DFT results

Ni$_{2}$PAs (P$\bar{6}$m2, #187), (0001)-plane biaxial strain: +3%, cell clamped out of plane by PBEsol -> computed bandgap energy 0.00 eV
CaCdS$_{2}$O$_{8}$ (Amm2, #38), -1.2% [100] uniaxial strain by PBEsol -> average volume per atom 12.3 Å3/atom
ZnO by GW (G0W0@PBE) -> computed bandgap energy 2.04 eV [experiment: band gap = 3.2 eV (wurtzite)]
NbSiC$_{2}$ (P6$_{3}$mc, #186) by SevenNet-l3i5 (machine-learned potential) -> bulk modulus K 179 GPa
Y$_{6}$Co$_{2}$In (Immm, #71) by PBE -> net spin moment 0.00 μB/atom
MgCO3 (Pnma) by PBE -> theoretical density 2.805 g/cm^3, average distance from each atom to its closest neighbor 1.456 angstrom, lattice parameter a 5.948 angstrom, b lattice parameter 7.654 angstrom, lattice parameter c 4.385 angstrom, average distance from the Mg site to its 6 nearest neighbors 2.135 angstrom [experiment: MgCO3 (magnesite, R-3c): density = 3 g/cm³ (specific gravity)]
ZrSn$_{3}$S$_{8}$, 2D slab, biaxial in-plane strain ε = -2.4% by rSCAN -> directionally averaged hole effective mass (harmonic mean) 0.366 m₀
Cd$_{2}$Zn$_{2}$Se$_{3}$Te (Cm, #8) by SevenNet-0 (machine-learned potential) -> average volume per atom 28.1 Å3/atom
HfO$_{2}$ (Pca2$_{1}$, #29) by r2SCAN+D3(BJ) -> average volume per atom 11.0 Å3/atom [experiment: HfO2 (P21/c): volume = 11.53 Å³/atom (diffraction)]
CuBa2TeO6 (#139), under biaxial strain of +1% in the (110) plane by PBEsol -> lattice parameter a 5.656 angstrom, lattice parameter c 8.403 angstrom, theoretical density 6.941 g/cm^3, average distance from each atom to its closest neighbor 2.129 angstrom, shortest center-to-vertex distance in the O coordination polyhedron 1.929 angstrom, largest O–ligand distance in the first coordination shell 2.080 angstrom
ZrSe$_{2}$ (P2$_{1}$/c, #14) by rVV10 -> average volume per atom 24.3 Å3/atom
Au2P3 (C2/m), +4.5% uniaxial strain along [001], other dimensions held by r²SCAN -> average distance from each atom to its closest neighbor 2.292 angstrom, shortest center-to-vertex distance in the P coordination polyhedron 2.235 angstrom, largest P–ligand distance in the first coordination shell 2.378 angstrom